compound; symmetry; system; functional; remark; result; measured
Ag1 Co1 Sn2; Pmn2_1; at the lattice parameters of CoAgGe2; AM05; -; calculated bandgap 0.0 eV; -
CdSbSnBr; Pmmn; +0.75% uniaxial strain along [010]; DFT-PBEsol; -; "longest Cd bond length in the first coordination shell 2.994 angstrom; average Poisson strain -0.282 %"; -
Co2 Mn1 Pd1; P2_1/m; -; MACE-MPA-0 (machine-learned potential); -; "Hill shear modulus 54.30 GPa; Young's modulus (Voigt–Reuss–Hill average) 142.0 GPa; Poisson's ratio (Voigt–Reuss–Hill average) 0.307; aggregate compressional wave velocity VP 4.635 km s⁻¹; polycrystalline transverse sound velocity 2.444 km s⁻¹; Debye temperature from elastic constants 348.2 K"; -
Cd2 Te3 Zn1; Imm2; -; PET-OMAD-S+D3(BJ) (machine-learned potential); -; compression modulus 48 GPa; -
ordered Mg0.75Hg0.25; P6_3/mmc; -; DFT-PBE; -; average volume per atom 21 A^3/atom; volume = 22.16 Å³/atom (diffraction)
SnGe3Si8; P3m1; -2% uniaxial strain along [0001]; SevenNet-l3i5 (machine-learned potential); -; "strain energy per atom 3.215 meV per atom; uniaxial stress (tension positive) -2.310 GPa"; -
KLiTa2O6; R3; -; HSE06@PBE; -; calculated bandgap 4.4 eV; -
VSn2Se6; P-3m1; +3.38% shear strain between [1-100] and [0001]; PBE+D3(BJ); -; net magnetic moment μ 0.1 μ_B/atom; -
In1 S1; P-6m2; -; PBE0; -; calculated minimum direct energy gap 2.144 eV; In1 S1 (β, orthorhombic): smallest direct gap = 2.58 eV
Ge2 O6 Ti1; C2; -; DFT-PBE; doubtful; harmonic average of the effective mass of holes over crystal directions 4.055 mₑ; -
ordered HfS1.5Se0.5; -; sheet, in-plane uniaxial ε = +3%, ⊥ shortest lattice translation; PET-OMat-S+D3(BJ) (machine-learned potential); -; "strain energy per atom 7.625 meV per atom; uniaxial membrane stress (negative in compression) 2.107 N/m"; -
Bi1 Cu1 Te2; P3m1; -; DFT-HSE06; -; calculated bandgap 0.0 eV; -